Ta8Al2SiGe (P422) was studied in MS2, where its near-Fermi-level density of states (DOS, window half-width ≈ 0.4 eV) equals 0.610 states/eV per atom.
Within HSE06 hybrid DFT, NaCl-type MgSe (+5.4% shear strain between [110] and [001]) (remark: without LO-TO splitting) is found to have a highest phonon wavenumber at q = 0 (without LO–TO splitting) of 182 cm^-1.
Within r2SCAN meta-GGA, Ni3Ga2Al (P4/mmm) is found to have a volume of 11.9 A^3/atom.
SiGe2 (Cm) was studied in r2SCAN meta-GGA, where its highest Gamma-point phonon wavenumber of the calculated cell equals 409.7 cm^-1.
Within HISS, Zn3SeC3 (P-6m2) is found to have a calculated band gap of 0.00 eV.
Within PET-OMat-S (machine-learned potential), In2AlP2N (Cm) is found to have a polycrystalline shear modulus in the Voigt-Reuss-Hill approximation of 40.92 GPa, a Hill-averaged Young's modulus of 105.1 GPa, a Poisson's ratio (Voigt–Reuss–Hill average) of 0.285, an empirical Vickers hardness estimate of 6.180 GPa, a polycrystalline longitudinal sound velocity of 5.500 km s⁻¹ and a polycrystalline transverse sound velocity of 3.018 km s⁻¹.
Within DFT-LDA, AcScTeO6 (P312) is found to have an electron effective mass of 0.51 m₀.
TaPt (Pmma) (-2% uniaxial strain along [001]) was studied in r2SCAN meta-GGA (remark: without LO-TO splitting), where its highest phonon wavenumber at q = 0 (without LO–TO splitting) equals 178 cm^-1.
Within HSE06 hybrid DFT, Co3CuAl2 (P4mm) (-1.5% biaxial strain in the (001) plane) is found to have a near-Fermi-level density of states (DOS, window half-width ≈ 0.2 eV) of 0.292 states/eV per atom, a spin polarisation in the vicinity of the Fermi level of -16.33 %, a largest local spin magnetic moment μ_spin of 1.889 Bohr magnetons, an energy difference ΔE with respect to the unstrained lattice of 6.492 meV per atom and an average in-plane stress (σxx + σyy)/2 (tensile > 0) of -3.176 GPa.
NbWAl (Imma) was studied in HSE06 hybrid DFT, where its lowest zone-center optical phonon frequency (negative if imaginary) equals 85.13 cm^-1.
Within TASK, Sn3STe3Se2 (P1) is found to have a near-Fermi-level density of states (DOS, window half-width ≈ 0.4 eV) of 0.387 states/eV per atom.
Within HSE06 hybrid DFT, VNb2 (I4/mmm) is found to have an elastic tensor component C44 of -18.18 GPa.
α-AgGaO2 (+1% uniaxial strain along [11-20]) was studied in PET-OMAD-S (machine-learned potential), where its volume equals 12.0 A^3/atom. When unstrained AgGaO2 (Pna21) is measured, the volume is 13.59 Å³/atom (293 K, diffraction).
Y4AgAu3Te2 (Imm2) was studied in r2SCAN meta-GGA, where its polycrystalline longitudinal sound velocity equals 3.304 km s⁻¹, its polycrystalline transverse sound velocity equals 1.363 km s⁻¹ and its Debye temperature derived from elastic moduli equals 153.7 K.
InAl3P3As (Pmm2) (+1.5% biaxial strain in the (001) plane) was studied in DFT (PBEsol), where its total (electronic + ionic) dielectric constant equals 11.7.
HfNbTi2N2 (Pm) was studied in r2SCAN+SOC, where its ΔEf equals -1.31 eV/atom.
MgCdSSe (R3m) (-2.25% biaxial strain in the (0001) plane, other dimensions held) was studied in HSE06 hybrid DFT, where its calculated minimum direct energy gap equals 2.369 eV, its energy difference ΔE with respect to the unstrained lattice equals 11.26 meV per atom and its average in-plane stress (σxx + σyy)/2 (tensile > 0) equals -3.058 GPa.
Within DFT (PBEsol), In4Ga2As3Sb3 (P3m1) (+0.5% uniaxial strain along [1-100]) is found to have an energy difference ΔE with respect to the unstrained lattice of 0.151 meV per atom and a uniaxial stress (tension positive) of 0.328 GPa.
Within DFT (PBEsol), Ga3P2As (I-4m2) (-1% biaxial strain in the (001) plane) is found to have an energy difference ΔE with respect to the unstrained lattice of 2.024 meV per atom and an average in-plane stress (σxx + σyy)/2 (tensile > 0) of -1.369 GPa.
TaHfS3Se (P3m1) (on the lattice of VHfS3Se) was studied in r2SCAN+rVV10, where its lowest zone-center optical phonon frequency (negative if imaginary) equals 28.30 cm^-1.
NaO3 (P21) (at 5 GPa) was studied in optB88-vdW (remark: doubtful: the cell's symmetry or starting geometry may have kept it from a lower structure), where its near-Fermi-level density of states (DOS, window half-width ≈ 0.2 eV) equals 0.970 states/eV per atom.
CsK2Tl3I6 (Cm) was studied in DFT (PBEsol), where its volume equals 44.1 A^3/atom.
Within rev-vdW-DF2, Mg6Zn2N (Fm-3m) is found to have a near-Fermi-level density of states (DOS, window half-width ≈ 0.2 eV) of 0.332 states/eV per atom.
Within MACE-MPA-0 (machine-learned potential), MgIrRhAl (F-43m) (remark: without LO-TO splitting) is found to have a highest phonon wavenumber at q = 0 (without LO–TO splitting) of 329 cm^-1.
Within rSCAN, Re3Si4 (I4/mmm) (at 8 GPa) is found to have a near-Fermi-level density of states (DOS, window half-width ≈ 0.2 eV) of 0.372 states/eV per atom.
CsB2NbO6 (R-3m) was studied in N12 (remark: doubtful), where its directionally averaged hole effective mass (harmonic mean) equals 2.035 m₀.
Within r2SCAN meta-GGA, Heusler Co2MnSb (Fm-3m) is found to have a ΔEf of -0.19 eV/atom.
Within SCAN, TaTiRh4Al6 (I4/mmm) (remark: doubtful: it includes the strain energy of another functional's geometry) is found to have an energy relative to the composition-weighted average of TiRh2Al3 and TaRh2Al3 in their P4/mmm forms of -10.43 meV per atom.
L21 HfCo2Ga (-3% uniaxial strain along [111], other dimensions held) was studied in revTPSS, where its near-Fermi-level density of states (DOS, window half-width ≈ 0.2 eV) equals 0.344 states/eV per atom, its Fermi velocity averaged over the Fermi surface equals 3.919 10⁵ m/s, its spin polarisation in the vicinity of the Fermi level equals 92.89 % and its largest local spin magnetic moment μ_spin equals 0.599 Bohr magnetons.
Mg2Sn2Se3Te (Cm) was studied in MS0 (remark: doubtful: it includes the strain energy of another functional's geometry), where its ΔEf equals -0.71 eV/atom.
Within HSE06 hybrid DFT, MnFeZn4 (P4/mmm) (+1.6% uniaxial strain along [100]) is found to have a calculated band gap of 0.00 eV.
Within r2SCAN+D4, hcp Ca (P63/mmc) is found to have a near-Fermi-level density of states (DOS, window half-width ≈ 0.4 eV) of 1.311 states/eV per atom.